First-principles data

wurtzite AlN [P63mc], (11-20) surface, 9.4 Å film by r²SCAN+D4 -> theoretical band gap 3.6 eV; vs lab value: bulk AlN (wurtzite, P63mc): band gap 6.2 eV (298 K)
vacancy-ordered double perovskite SnRb2Br6(111) surface [No. 225], 6.1 Å film by PBEsol -> theoretical band gap 1.7 eV
zinc-blende CdTe [F-43m], (110) surface, 4.7 Å film by PBEsol+D3(BJ) -> theoretical band gap 2.2 eV; vs lab value: bulk CdTe (F-43m): band gap 1.45 eV (298 K)
TiAl2MgN4 [No. 187] by PBEsol (remark: doubtful: the gap is so narrow that the bands may be crossed or inverted) -> theoretical band gap 0.1 eV
CeB6 [No. 221] by r2SCAN -> theoretical band gap 0.0 eV
GaNO4(100) surface [No. 82], 4.5 Å film by HSE06@PBE -> theoretical band gap 5.2 eV
wurtzite InAs(11-20) surface [No. 186], 8.6 Å film by HSEsol -> theoretical band gap 1.6 eV; vs lab value: InAs (wurtzite, P63mc): band gap 0.44 eV (nanostructure, 300 K, polarized photocurrent spectroscopy)
zinc blende BP(110) surface, 4.8 Å film by LDA -> theoretical band gap 0.0 eV; vs lab value: bulk BP (zinc blende, F-43m): band gap 2.0 eV
zinc blende GaAs(110) surface, 4.1 Å film by GLLB-SC -> theoretical band gap 2.5 eV; vs lab value: bulk GaAs (sphalerite, F-43m): band gap 1.42 eV (298 K)
TiHfW2O8 [No. 47] by AM05 -> theoretical band gap 0.0 eV
TiS2, sheet by HSE06 -> theoretical band gap 1.7 eV
AlLiO2(001) surface [No. 92], 7.8 Å film by GLLB-SC -> theoretical band gap 7.9 eV